First-principles data

crystal & space group & case & theory & remark & result & observed \\
\hline
KO3Br & R3m & neutral point defect Br_i, cell size N_atoms = 45 & r2SCAN+D4 & - & net spin moment of the cell 1 μB; largest spin moment on one atom 0.430 μB & - \\
corundum-type indium oxide & - & (0001) facet, film 12.1 angstroms in thickness & DFT (PBE) & - & electron affinity 4.99 eV & In2O3 (Ia-3): electron affinity 4.5 eV \\
W4Mo3N7 & P-6m2 & - & rSCAN & - & density of states within about 0.4 eV of the Fermi level 0.543 states/eV per atom & - \\
Ge3Sb2Se3Te3 & Cm & - & DFT (r2SCAN) & - & calculated widest gap near the Fermi level 0.521 eV; calculated gap between filled and empty levels 0.521 eV & - \\
Ta2O5 & Cmmm & (010) surface, 19.7 Å film & DFT (PBE) & - & ionization potential 5.61 eV & - \\
WMoSi4 & I4_1/amd & (001) facet, film 3.9 angstroms in thickness & DFT (r2SCAN) & doubtful: it includes the strain energy of another functional's geometry & surface energy 2.54 J/m2 & - \\
Sb4Se3Te2S & Cm & - & PBEsol+D3 & - & energy of mixing from Sb4Se3Te3 and Sb4Se3S3 in the P-1 structure 5.265 meV/atom & - \\
InGa3Sb4 & P-43m & - & WC & - & shear modulus (Hill average) 25.72 GPa; Young's modulus (Hill average) 65.73 GPa; highest zone-centre vibration of the computed cell 212.8 cm⁻¹; energy of mixing from InSb and GaSb in the F-43m structure 12.22 meV/atom; Poisson's ratio (Hill average) 0.278; Vickers hardness (empirical estimate) 3.884 GPa & - \\
SiGe & R-3m & - & DFT (PBEsol) & - & lattice constant a 3.921 Å; lattice constant c 19.18 Å & - \\
Co2Ni2Cu & R-3m & (10-11) surface, 6.4 Å film & DFT (PBEsol) & - & work function 4.71 eV & - \\
anti-CdI2-type tantalum hemicarbide & - & (10-10) facet, film 5.4 angstroms in thickness & DFT (r2SCAN) & - & mean distance to the nearest neighbour 2.120 Å; distance between the film's outermost nuclei 3.994 Å; shortest distance between two atoms 2.088 Å & - \\
WMo2 & Fmmm & (001) facet, film 13.5 angstroms in thickness & LDA (VWN) & - & density of states within about 0.2 eV of the Fermi level 0.788 states/eV per atom & - \\
Al3P2As & Pmn2_1 & (100) facet, film 7.9 angstroms in thickness & DFT (LDA) & - & ionization potential 5.72 eV & - \\
Fe5PtNi4 & Pmmm & - & MACE-MPA-0 (machine-learned potential) & - & formation energy -0.08 eV/atom & - \\
tetragonal copper cadmium germanium selenide & - & neutral point defect V_Se, 32-atom supercell, elemental reference states & PET-OMat-S (machine-learned potential) & - & formation energy 1.63 eV & - \\
CuZnSTe & R3m & (11-20) facet, film 5.7 angstroms in thickness & MACE-MPA-0 (machine-learned potential) & - & surface energy 0.35 J/m2 & - \\
CdI2-type germanium diiodide & - & 2D sheet, 4-layer & DFT (LDA) & - & electron effective mass 0.20 m_e & - \\
lanthanum scandate (LaScO3) & C2/m & - & DFT (LDA) & - & formation energy -3.73 eV/atom & - \\
nickel disilicide (NiSi2) & Fm-3m & (111) facet, film 12.5 angstroms in thickness & DFT (PBE) & doubtful: it includes the strain energy of another functional's geometry & surface energy 1.08 J/m2 & - \\
CsCl-type MnV & - & point defect In_V, 1/16 substitution & DFT (PBEsol) & - & density of states within about 0.4 eV of the Fermi level 0.566 states/eV per atom & - \\
InAl3AsPSb2 & Pmm2 & neutral point defect In_P, 32-atom supercell, elemental reference states & DFT (r2SCAN) & - & formation energy 2.57 eV & - \\
Cd5HgS2Se4 & P3m1 & - & PET-MAD-S 1.6 (machine-learned potential) & - & shear modulus (Hill average) 15.97 GPa; Young's modulus (Hill average) 43.39 GPa; elastic constant C11 74.37 GPa; elastic constant C12 41.53 GPa; elastic constant C13 37.08 GPa; elastic constant C33 80.82 GPa & - \\
zinc-blende gallium arsenide & - & - & DFT (PBEsol) & - & lattice constant a 5.690 Å; density 5.215 g/cm³; mean distance to the nearest neighbour 2.464 Å; shortest distance between two atoms 2.464 Å & a = 5.63 Å (zinc blende), density 5307 kg/m³, or 5.307 g/cm³ (cubic, single crystal) \\
CsFe2As2 & I4/mmm & (101) facet, film 7.2 angstroms in thickness & DFT (PBEsol) & - & work function 3.59 eV & CsFe2As2 (122-type iron arsenide, I4/mmm): work function 1.3 eV ((001) face, photoemission spectroscopy) \\
MgZn5O6 & Cm & Fe substituting for Zn (site 3 of 5), 6.67% Fe & DFT (r2SCAN) & doubtful: the moment doesn't fit the electron count, so bands are partly filled on this k-mesh & net spin moment of the cell 4.262 μB; largest spin moment on one atom 3.366 μB & - \\
Al2InGaO6 & R3 & - & r2SCAN0 & - & calculated widest gap near the Fermi level 6.105 eV; calculated gap between filled and empty levels 6.105 eV & - \\
Ti4AlSi3 & I4/mmm & As substituting for Si (next to 2 Al, 2 Si and 8 Ti), 1 in 12 & DFT (PBEsol) & - & lattice constant a 5.469 Å; lattice constant c 7.716 Å; mean distance from the doped site to its 12 nearest neighbours 2.762 Å; change in volume per atom 0.628 % & - \\
In2AlNP2 & P3m1 & (11-20) surface, 7.7 Å film & PBEsol+D3(BJ) & - & ionization potential 5.25 eV & - \\
TaNb3C4 & P-6m2 & neutral point defect Ta_Nb (site 2 of 2), 32-atom supercell, elemental reference states & DFT (PBE) & - & formation energy 0.01 eV & - \\
TaSnSe4 & P2/m & - & PBE+D3(BJ) & - & mean spacing of the layers 5.906 Å & - \\
BaSr2Ti3O9 & P4/mmm & neutral point defect O_i, cell size N_atoms = 30 & DFT (r2SCAN) & doubtful: the cell's symmetry or starting geometry may have kept it from a lower structure & largest shift of a host atom 0.470 Å & - \\
Pb4Al2TaNbO12 & I4/mmm & - & DFT (PBEsol) & - & density 9.223 g/cm³; mean distance to the nearest neighbour 2.082 Å; lattice constant a 5.577 Å; lattice constant c 15.61 Å; mean distance from Ta to its 6 nearest neighbours 1.976 Å; mean distance from Nb to its 6 nearest neighbours 1.974 Å & - \\